Computed values

Formula; Space group; Case; Functional; Remark; Result; lab value
ZrVSiGe; Pmm2, #25; -; MACE-MPA-0 (machine-learned potential); doubtful: it relaxed to a cell whose proportions differ from the given one's by over 8%; volume per atom 17 Å³/atom; -
ordered Mg₀.₇₅Zn₀.₂₅O; Cmmm, #65; -; GGA-PBEsol; doubtful: it includes the strain energy of another functional's geometry; energy per atom referenced to the P3m1 structure -76.41 meV/atom; -
ordered In₀.₅Ga₀.₅Se; R3m, #160; under an applied pressure of 2 GPa; r²SCAN+D3(BJ); without LO-TO splitting; highest phonon wavenumber at q = 0 (without LO–TO splitting) 279 cm⁻¹; -
rock-salt magnesium sulfide; -; -; B3LYP; -; theoretical band gap 4.2 eV; -
LiNbO2; P63/mmc; -; GGA-PBE; without LO-TO splitting; highest phonon wavenumber at q = 0 (without LO–TO splitting) 686 cm⁻¹; -
orthorhombic BTO; -; biaxial ε∥ = +0.5%, (001) plane; GGA-PBE; without LO-TO splitting; highest phonon wavenumber at q = 0 (without LO–TO splitting) 548 cm⁻¹; unstrained BaTiO3 (Amm2): highest zone-centre phonon = 532 cm⁻¹ (Raman scattering)
Sr₂NiOsO₆; P4/mmm, #123; -; PET-OMat-S (machine-learned potential); -; elastic stiffness c44 64.55 GPa; -
3R-gallium selenide; -; biaxial ε∥ = -1.5%, (0001) plane; DFT-LDA; -; theoretical band gap 1.1 eV; unstrained GaSe (R3m): band gap = 2.0 eV